DFT results

compound & space group & system & theory & result & expt. \\
\hline
trigonal Ga$_{2}$La$_{3}$Zn & No. 164 & - & DFT-r2SCAN & net spin moment 0.00 μ_B/atom & - \\
orthorhombic C$_{2}$Hf$_{4}$In & No. 63 & - & DFT-r2SCAN & minimum plasma frequency over all directions 2.88 eV; ω$_{p}$ (maximum over directions) 4.69 eV; a-axis plasma energy ħω_p 4.69 eV; plasma frequency along the b axis 2.88 eV; plasma frequency for light polarized along c 2.96 eV; √⟨v_F²⟩ 4.53 10⁵ m/s & - \\
ferroelectric NNaO$_{2}$ & - & - & DFT-r2SCAN & bulk modulus B 30 GPa & bulk modulus = 21.9 GPa (single crystal, X-ray diffraction in a diamond anvil cell) \\
BaNi2(AsO4)2 & R-3 & - & Boltzmann equation in r2SCAN+U & wave-like tunneling fraction of the lattice thermal conductivity at 300 K from the Boltzmann transport equation with r2SCAN+U 8.00 %; average frequency-normalised phonon broadening at 300 K from r2SCAN+U Boltzmann transport calculations 2.10 % & - \\
tetragonal S$_{2}$Ta$_{5}$ & No. 139 & - & r2SCAN, from the optical spectrum & intraband plasma frequency 3.82 eV & - \\
Ni2B & I4/mcm & - & r2SCAN, with independent particles & imaginary refractive index k of the film at 365 nm 2.49; n$_{film}$(365 nm) 1.95 & - \\
tetragonal AgCdCuS$_{4}$Sn & No. 82 & - & HSE06, with r2SCAN's spin-orbit correction & calculated energy gap of the photodiode's absorbing layer 1.08 eV & - \\
CuAl2-type NiTa$_{2}$ & - & (3 1 0)-oriented surface, ISPIN = 1 & DFT-r2SCAN & surface energy σ 3.02 J m⁻² & - \\